Simulation summary

Compound  Symmetry  Case  expt.  Method  Remark  Result
NaHTe  R3m  -  -  rev-vdW-DF2  -  ρ 3.49 g cm⁻³; signed distance to the hull of all other phases (positive above) 125 meV/atom
ScIrSi2  Pnma  -  -  DFT (r2SCAN)  -  magnetic moment 0.00 μ_B/atom
Nb5Ge3  I4/mcm  -  -  DFT (r2SCAN)  -  volume 16.7 Å^3/atom
MgGa2S4  I-4  -  -  DFT (r2SCAN)  -  ρ 3.12 g cm⁻³; signed distance to the hull of all other phases (positive above) 6 meV/atom; atomization energy per atom 3.82 eV per atom
LuAu₄Al₄  P4/mmm  -  -  DFT-PBE  -  ρ 10.77 g cm⁻³; signed distance to the hull of all other phases (positive above) 107 meV/atom; atomization energy per atom 3.81 eV per atom; electronic density of states at the Fermi level N(E_F) 0.35 per eV per atom
SrMg₅Sb₂As₂  P3̄m1  -  -  DFT (r2SCAN)  -  ρ 3.91 g cm⁻³; signed distance to the hull of all other phases (positive above) 45 meV/atom; atomization energy per atom 2.94 eV per atom
YRh₂Zn₃  Cmm2  -  -  DFT-PBEsol  -  volume 16.1 Å^3/atom
LiCuHfSe₃  Cmc2₁  gap: HSE06, wavelength: 589, thickness: 500  -  PBE with independent particles and HSE06's gap, where absorption reaches 1 per μm  -  absorption onset (α = 1 μm⁻¹) 1.31 eV
Fr2Ba2AsP  P4mm  -  -  r2SCAN+rVV10  -  ρ 5.24 g cm⁻³; signed distance to the hull of all other phases (positive above) 39 meV/atom
Na₂TiO₃  C2/c  -  -  hybrid DFT (HSE06)  without LO-TO splitting  ω_max(Γ) 813 cm⁻¹
LaAuBi₂  P4/nmm  -  -  DFT (r2SCAN)  -  formation energy per atom -0.72 eV per atom
Li₃MnCuAs₂  P6₃mc  -  -  hybrid DFT (HSE06)  -  calculated E_g (direct) 1.25 eV
gamma-PdCl2  P21/c  -  PdCl2 (Pnnm): volume 23.33 Å³/atom (diffraction)  r2SCAN+rVV10  -  volume 21.7 Å^3/atom
Cu₂SiSe₃  Imm2  -  -  hybrid DFT (HSE06)  -  magnetic moment 0.00 μ_B/atom
Hf₃Nb₂Ge₃C  P6₃/mcm  -  -  PBEsol, quasi-harmonic to first order  -  direction-averaged linear CTE at 300 K from PBEsol 7.1 ×10⁻⁶ K⁻¹; DFT-PBEsol average linear TEC in the range 300–1000 K 7.6 ×10⁻⁶ K⁻¹; mode-averaged Grüneisen parameter at 300 K calculated with the PBEsol functional 1.60; α_V B_T (300 K, PBEsol) 3.76 MPa/K
ThNbN₃  R3c  -  -  r2SCAN, of the electrons alone, at long wavelengths  -  optical index n 3.300; birefringence 0.339
NaAsTe₂  P2₁  -  -  HSE06 with spin-orbit coupling  -  calculated energy band gap 1.26 eV
SrPb₄Be₁₆Ti₄O₂₉  Cm  -  -  DFT (r2SCAN)  -  magnetic moment 0.00 μ_B/atom
LiPd₃Al₆  P3̄m1  -  -  r2SCAN, from the optical spectrum  -  ħω_p (Drude) 7.19 eV
Li₂CrCl₆  P312  -  -  r2SCAN+rVV10  -  largest local moment 2.33 Bohr magnetons; J_s 0.13 T; Fermi-level spin polarization magnitude 100 %; E(lowest non-FM order) − E(FM) 36 meV per magnetic atom
RaGe2Br6  R3  -  -  r2SCAN+rVV10  -  ρ 4.34 g cm⁻³; atomization energy per atom 3.21 eV per atom
NiCr2S4  C2/m  -  -  hybrid DFT (HSE06)  -  calculated energy band gap 1.13 eV
Sn₂ClF₃  P2₁3  -  -  hybrid DFT (HSE06)  -  calculated E_g (direct) 4.52 eV; calculated band gap with SOC 4.46 eV
Pt₄Si  P4/nmm  -  -  DFT (r2SCAN)  -  magnetic moment 0.00 μ_B/atom